{"formula": "polar orthorhombic (Pca21) Hf0.5Zr0.5O2 with Y on 12.5% of the cation sites, Ce on 6.25% of the cation sites and compensating vacancies on 3.12% of the O sites", "case": "stress-free, one quasi-random Hf13Zr13Y4Ce2O62 cell", "xc": "r²SCAN", "remark": "the polar phase is strongly distorted; a more distorted form of the stress-free polar phase is lower", "lattice constant a [Å]": 5.257, "lattice constant b [Å]": 5.137, "lattice constant c [Å]": 5.153}
{"formula": "Sr and Si co-doped wurtzite GaN (8.33% and 8.33% of cation sites, respectively)", "case": "fully relaxed Ga40Sr4Si4N48 supercell, one special quasi-random structure", "xc": "LDA", "remark": "not checked against measurements", "lattice constant a [Å]": 3.191, "lattice constant c [Å]": 5.205}
{"formula": "yttrium-doped GaN, hexagonal BN-like polymorph with planarity enforced, 8.33% cation-site doping", "case": "lattice-matched in plane to wurtzite (0001), biaxially strained by 0%, one SQS supercell (Ga44Y4N48)", "xc": "PBEsol", "remark": "not checked against measurements", "lattice constant a [Å]": 3.236, "lattice constant c [Å]": 5.122}
{"formula": "vacancy-compensated Si-doped rocksalt Al0.75Sc0.25N (Si on 18.8% and vacancies on 6.25% of all cation sites)", "case": "fully relaxed Al24Sc12Si9N48 supercell, one special quasi-random structure", "xc": "LDA", "remark": "not checked against measurements", "lattice constant a [Å]": 4.124}
{"formula": "scandium-doped GaN, hexagonal BN-like polymorph with planarity enforced, 50% cation-site doping", "case": "lattice-matched in plane to wurtzite (0001), biaxially strained by -3%, one SQS supercell (Ga24Sc24N48)", "xc": "r2SCAN+rVV10", "remark": "not checked against measurements", "lattice constant a [Å]": 3.282, "lattice constant c [Å]": 4.878}
{"formula": "polar orthorhombic (Pca21) HfO2 with Sc on 6.25% of the cation sites and compensating vacancies on 1.56% of the O sites", "case": "(111) film at +2% biaxial strain, one quasi-random Hf30Sc2O63 cell", "xc": "LDA", "remark": "not checked against measurements", "lattice constant a [Å]": 5.214, "lattice constant b [Å]": 5.013, "lattice constant c [Å]": 5.047}
{"formula": "random zinc-blende Ga0.5Al0.5P alloy", "xc": "r²SCAN", "lattice constant a [Å]": 5.466, "mean Al-P bond length [Å]": 2.368, "mean Ga-P bond length [Å]": 2.366}
{"formula": "ZrO2 (polar orthorhombic Pca2₁) doped with Lu on 12.5% of the cation sublattice and charge-balanced by vacancies on 3.12% of O sites", "case": "fully relaxed Zr28Lu4O62 supercell, one special quasi-random structure", "xc": "r2SCAN+rVV10", "remark": "not checked against measurements", "lattice constant a [Å]": 5.254, "lattice constant b [Å]": 5.098, "lattice constant c [Å]": 5.122}
{"formula": "Al0.67Sc0.33N:Zn (rock salt, 6.25 cation% Zn, 2.08% of N sites vacant for charge compensation)", "case": "fully relaxed Al29Sc16Zn3N47 supercell, one special quasi-random structure", "xc": "r²SCAN", "remark": "not checked against measurements", "lattice constant a [Å]": 4.238}
{"formula": "zinc blende AlN with Zn on 25% of the cation sites and V on 12.5% of the cation sites", "case": "stress-free, one quasi-random Al30Zn12V6N48 cell", "xc": "r2SCAN+rVV10", "remark": "not checked against measurements", "lattice constant a [Å]": 4.428}
{"formula": "indium-doped AlN, hexagonal BN-like polymorph with planarity enforced, 8.33% cation-site doping", "case": "lattice-matched in plane to wurtzite (0001), biaxially strained by -1%, one SQS supercell (Al44In4N48)", "xc": "r2SCAN+rVV10", "remark": "not checked against measurements", "lattice constant a [Å]": 3.107, "lattice constant c [Å]": 4.590}
{"formula": "TaPd2 intermetallic", "sg": "Immm", "case": "c > b > a", "experimental value": "a = 2.896, b = 3.79, c = 8.397 Å (diffraction, on the paper's own axes)", "xc": "PBEsol", "lattice constant a [Å]": 2.848, "lattice constant b [Å]": 3.840, "lattice constant c [Å]": 8.380}
{"formula": "rutile-phase TiO2 containing 1 La and 1 Ta in place of Ti atoms per 8 formula units", "case": "lowest-energy configuration found, relaxed to zero stress, space group P1, parent rutile axes with a ≤ b", "xc": "LDA", "remark": "not checked against measurements; the rutile cell is partly reconstructed", "lattice constant a [Å]": 4.825, "lattice constant b [Å]": 4.842, "lattice constant c [Å]": 3.033, "volume per formula unit [Å³]": 35.18, "largest deviation of a cell angle from 90° [degrees]": 6.7}
{"formula": "Hf- and O-deficient SrHfO3 perovskite (1 V_Hf and 2 V_O in 8 formula units)", "case": "most favorable arrangement found, cell and ions relaxed, space group P1, referred to pseudo-cubic axes a ≤ b ≤ c", "xc": "PBEsol", "remark": "not checked against measurements", "lattice constant a [Å]": 4.052, "lattice constant b [Å]": 4.052, "lattice constant c [Å]": 4.117, "volume per formula unit [Å³]": 67.58, "mean bond angle at the anions that join octahedra [degrees]": 157.3, "largest deviation of a cell angle from 90° [degrees]": 1.2}
{"formula": "polar orthorhombic (Pca21) HfO2 with Sr on 3.12% of the cation sites and compensating vacancies on 1.56% of the O sites", "case": "(001) film at -1% biaxial strain, one quasi-random Hf31SrO63 cell", "xc": "LDA", "remark": "not checked against measurements", "lattice constant a [Å]": 5.141, "lattice constant b [Å]": 4.932, "lattice constant c [Å]": 5.055}
{"formula": "w-AlN:B with B at 16.7% of cation sites", "case": "(0001) film, εxx = εyy = -2%, single SQS cell (Al40B8N48)", "xc": "r²SCAN", "remark": "not checked against measurements", "lattice constant a [Å]": 2.961, "lattice constant c [Å]": 4.921}
{"formula": "rocksalt-structured Ga0.75Sc0.25N with substitutional Y at a cation fraction of 16.7%", "case": "fully relaxed Ga28Sc12Y8N48 supercell, one special quasi-random structure", "xc": "LDA", "remark": "not checked against measurements", "lattice constant a [Å]": 4.394}
{"formula": "rocksalt-structured Al0.75Sc0.25N with substitutional Gd at a cation fraction of 8.33%", "case": "fully relaxed Al32Sc12Gd4N48 supercell, one special quasi-random structure", "xc": "r²SCAN", "remark": "not checked against measurements", "lattice constant a [Å]": 4.282}
{"formula": "rutile TiO2 with 2 Ga for Ti and 1 O vacancy in 8 formula units", "case": "lowest arrangement found, (110) film clamped to the lattice of MoO2, space group P1, the ideal rutile cell's axes a ≤ b", "xc": "LDA", "remark": "not checked against measurements; for one orientation of the dopants", "lattice constant a [Å]": 4.720, "lattice constant b [Å]": 4.733, "lattice constant c [Å]": 2.758, "volume per formula unit [Å³]": 30.81, "largest deviation of a cell angle from 90° [degrees]": 0.5}
{"formula": "Pca2₁ HfO2", "case": "(001) epitaxial film, in-plane biaxial strain +1%", "xc": "r²SCAN", "remark": "not checked against measurements", "lattice constant a [Å]": 5.299, "lattice constant b [Å]": 5.080, "lattice constant c [Å]": 5.030}
{"formula": "anatase cell of 8 TiO2 units with Mg occupying 1 of the Ti sites and 1 of the interstitial sites", "case": "most stable configuration found, fully relaxed cell, P1 symmetry, ideal anatase axes with a ≤ b", "xc": "PBEsol", "remark": "not checked against measurements", "lattice constant a [Å]": 3.813, "lattice constant b [Å]": 3.923, "lattice constant c [Å]": 9.337, "volume per formula unit [Å³]": 34.91, "largest deviation of a cell angle from 90° [degrees]": 0.4}
{"formula": "ZrO2 (polar orthorhombic, Pca2_1) co-doped with Al on 3.12% and Sc on 3.12% of cation sites, with charge-compensating vacancies on 1.56% of the O sublattice", "case": "fully relaxed Zr30AlScO63 supercell, one special quasi-random structure", "xc": "r2SCAN+rVV10", "remark": "not checked against measurements", "lattice constant a [Å]": 5.254, "lattice constant b [Å]": 5.051, "lattice constant c [Å]": 5.080}
{"formula": "w-AlN:La with La at 8.33% of cation sites", "case": "(0001) film, εxx = εyy = -3%, single SQS cell (Al44La4N48)", "xc": "LDA", "remark": "not checked against measurements", "lattice constant a [Å]": 3.067, "lattice constant c [Å]": 5.141}
{"formula": "A15 Ta3Sb", "experimental value": "a = 5.259 Å (A15)", "xc": "r²SCAN", "lattice constant a [Å]": 5.269}
{"formula": "wurtzite Al0.67Sc0.33N with Zn on 8.33% of the cation sites and Ti on 8.33% of the cation sites", "case": "stress-free, one quasi-random Al24Sc16Ti4Zn4N48 cell", "xc": "LDA", "remark": "not checked against measurements", "lattice constant a [Å]": 3.301, "lattice constant c [Å]": 4.812}
{"formula": "rutile TiO2 with 1 Zn for Ti and 2 F for O in 8 formula units", "case": "lowest arrangement found, stress-free, space group C2/m, the ideal rutile cell's axes a ≤ b", "xc": "PBEsol", "remark": "not checked against measurements", "lattice constant a [Å]": 4.624, "lattice constant b [Å]": 4.624, "lattice constant c [Å]": 2.955, "volume per formula unit [Å³]": 31.58, "largest deviation of a cell angle from 90° [degrees]": 1.6}
{"formula": "Hf0.5Zr0.5O2 (polar orthorhombic Pca2₁) doped with Ni on 9.38% of the cation sublattice and charge-balanced by vacancies on 4.69% of O sites", "case": "fully relaxed Zr15Hf14Ni3O61 supercell, one special quasi-random structure", "xc": "HSE06", "remark": "not checked against measurements", "lattice constant a [Å]": 5.219, "lattice constant b [Å]": 5.044, "lattice constant c [Å]": 5.075}
{"formula": "anatase-type TiO2 with Ti-site co-doping by 4 Mg and 8 Ta per 12 formula units", "case": "most stable configuration found, cell and ions fully relaxed, P-1 symmetry, ideal anatase axes (a ≤ b)", "xc": "LDA", "remark": "not checked against measurements", "lattice constant a [Å]": 3.855, "lattice constant b [Å]": 3.869, "lattice constant c [Å]": 9.936, "volume per formula unit [Å³]": 37.05, "largest deviation of a cell angle from 90° [degrees]": 0.4}
{"formula": "zinc blende GaN with Mg on 12.5% of the cation sites and Hf on 12.5% of the cation sites", "case": "stress-free, one quasi-random Ga36Mg6Hf6N48 cell", "xc": "r²SCAN", "remark": "not checked against measurements", "lattice constant a [Å]": 4.580}
{"formula": "yttrium nickel germanide (YNi2Ge2)", "sg": "I4/mmm", "experimental value": "a = 4.042, c = 9.776 Å (ThCr2Si2 type)", "xc": "PBEsol", "lattice constant a [Å]": 4.0105, "lattice constant c [Å]": 9.7092}
{"formula": "polar orthorhombic (Pca21) HfO2 with La on 12.5% of the cation sites, Ce on 6.25% of the cation sites and compensating vacancies on 3.12% of the O sites", "case": "stress-free, one quasi-random Hf26La4Ce2O62 cell", "xc": "HSE06", "remark": "not checked against measurements; the polar phase is strongly distorted", "lattice constant a [Å]": 5.282, "lattice constant b [Å]": 5.161, "lattice constant c [Å]": 5.166}
{"formula": "CaSn", "sg": "Cmcm", "case": "axes c < a < b", "experimental value": "a = 4.81, b = 11.54, c = 4.35 Å (base-centered orthorhombic Cmcm, single crystal, single-crystal X-ray diffraction, on the paper's own axes)", "xc": "RPBE", "lattice constant a [Å]": 4.884, "lattice constant b [Å]": 11.772, "lattice constant c [Å]": 4.442}